DFT results

Task: estimate the DFT (PBE) result for Ru3PtSiGe3 in Pm.
Answer: average of the 10 shortest interatomic distances from the Ru site 2.720 angstrom

Task: estimate the DFT (PBEsol) result for AgNi2Ti in Fm-3m.
Answer: enthalpy of formation -0.2 eV/atom

Task: estimate the PBE+SOC result for SnPbSSe in R3m (biaxial ε∥ = -1.6%, (0001) plane).
Answer: V/N 27 Å^3/atom

Q: What does HSE06@PBE give for ZnCdSn2O6 in R3?
A: The theoretical band-gap energy is 2.6 eV.

Task: estimate the MS2 result for Sn3In2Ag2Au3 in Pm (remark: doubtful: it includes the strain energy of another functional's geometry).
Answer: enthalpy of formation -0.1 eV/atom

Task: estimate the DFT (PBE) result for BiPb2ScO6 in Fm-3m (at the lattice parameters of ScPb2TaO6) (remark: doubtful).
Answer: hole conductivity effective mass (directional harmonic mean) 1.538 m₀

Task: estimate the DFT (PBE) result for antiperovskite SnYb3O in Pm-3m.
Answer: crystal density 10.12 g/cc, mean NN distance 2.573 angstrom, unit-cell parameter a 4.751 angstrom and average of the 2 shortest interatomic distances from the Yb site 2.376 angstrom
Experiment gives it a = 4.837 Å (diffraction).

Q: What does MACE-MPA-0+D3(BJ) (machine-learned potential) give for Zn5Mg2O7 in R3m?
A: The bulk elastic modulus is 134 GPa.